First-principles data

| crystal | symmetry | case | method | remark | maximum zone-center phonon frequency (no LO-TO splitting) [cm⁻¹] | measured |
|---|---|---|---|---|---|---|
| TiPtCu2 | No. 123 | - | GGA-PBEsol | without LO-TO splitting | 245 | - |
| YScPd2 | No. 225 | - | r²SCAN | without LO-TO splitting | 206 | - |
| 4H-SiC | No. 186 | - | GGA-PBEsol | without LO-TO splitting | 906 | SiC (3-layer polytype, F-43m): highest zone-centre phonon = 795 cm⁻¹ (Raman) |
| Fe4Ir | No. 87 | - | SevenNet-0 (machine-learned potential) | without LO-TO splitting | 302 | - |
| Mg2Rh3In | No. 65 | uniaxial [100] strain of -2.25%, laterally clamped | HSE | without LO-TO splitting | 324 | - |
| NiAu3 | P4/mmm | -4.5% biaxial strain in the (001) plane | GGA-PBEsol | without LO-TO splitting | 227 | - |
| CsCu3Se2 | No. 164 | - | vdW-DF3-opt2 | without LO-TO splitting | 332 | - |
| Ca3PBr3 | No. 221 | under uniaxial strain of -0.5% in the [001] direction | LDA | without LO-TO splitting | 247 | - |
| Ti2Ga | No. 63 | - | GGA-PBEsol | without LO-TO splitting | 274 | - |
| SrTiO3 | No. 167 | - | GGA-PBEsol | without LO-TO splitting | 820 | SrTiO3 (cubic perovskite, Pm-3m): highest zone-centre phonon = 546.1 cm⁻¹ (single crystal, 300 K, FTIR reflectivity) |
| Ba2GaVO6 | No. 225 | - | r²SCAN | without LO-TO splitting | 723 | - |
| AuMnO2 | No. 12 | with the lattice vectors of AgMnO2 | MACE-MPA-0 (machine-learned potential) | without LO-TO splitting | 553 | - |
| Ag2NaLiZn2Se4 | No. 21 | - | PET-OMat-S (machine-learned potential) | without LO-TO splitting | 405 | - |
| ramsdellite TiO2 | No. 62 | - | HISS | without LO-TO splitting | 898 | TiO2 (rutile, P42/mnm): highest zone-centre phonon = 826 cm⁻¹ (single crystal, B2g mode) |
| CaGaInS4 | No. 125 | - | GGA-PBEsol | without LO-TO splitting | 378 | - |
| TaCr2SiC4 | P3m1 | at 4.5 GPa | PET-OMat-S (machine-learned potential) | without LO-TO splitting | 737 | - |
| ordered Ta0.5Nb0.5Al3 | No. 123 | - | HSE | without LO-TO splitting | 362 | - |
| SrNa2SiTe4 | I-42m | - | PET-OMat-S (machine-learned potential) | without LO-TO splitting | 337 | - |
| rhombohedral Al4C3 | - | under uniaxial strain of +2.4% in the [11-20] direction | GGA-PBEsol | without LO-TO splitting | 858 | unstrained Al4C3 (R-3m): highest zone-centre phonon = 864.4 cm⁻¹ (powder, Raman) |
| L12 PtPd3 | Pm-3m | -1% biaxial strain in the (001) plane | PET-OMat-S (machine-learned potential) | without LO-TO splitting | 212 | - |
| CdAl4As4S | No. 160 | (0001) in-plane biaxial strain of +1.5% | r²SCAN | without LO-TO splitting | 453 | - |
| MgLaZnIn2 | No. 119 | - | PET-MAD-S 1.6 (machine-learned potential) | without LO-TO splitting | 244 | - |
| BaZrAs2O8 | No. 147 | - | SevenNet-0 (machine-learned potential) | without LO-TO splitting | 910 | - |
| MnSnN2 | No. 122 | - | GGA-PBEsol | not the ground state; without LO-TO splitting | 580 | - |
| NiO2 | P63mc | -1.5% biaxial strain in the (0001) plane | HSE06+D3 | without LO-TO splitting | 739 | - |
| SnMoSe4 | No. 8 | - | rVV10 | without LO-TO splitting | 244 | - |
| La4NiGa3 | No. 25 | - | r²SCAN | without LO-TO splitting | 200 | - |
| TaNb5S6 | No. 162 | (0001) in-plane biaxial strain of +1% | HSE | without LO-TO splitting | 390 | - |
| InAlPAs | No. 25 | - | GFN1-xTB (tight binding) | without LO-TO splitting | 396 | - |
| Rb6H4IBr | No. 12 | with the lattice vectors of Cs6H4IBr | r²SCAN | without LO-TO splitting | 581 | - |
| Y2ScNa3O6 | No. 12 | - | GGA-PBEsol | without LO-TO splitting | 503 | - |
| chalcopyrite MgGeP2 | - | applied [100]–[001] shear of +2.25% | PBEsol+D3(BJ) | without LO-TO splitting | 396 | - |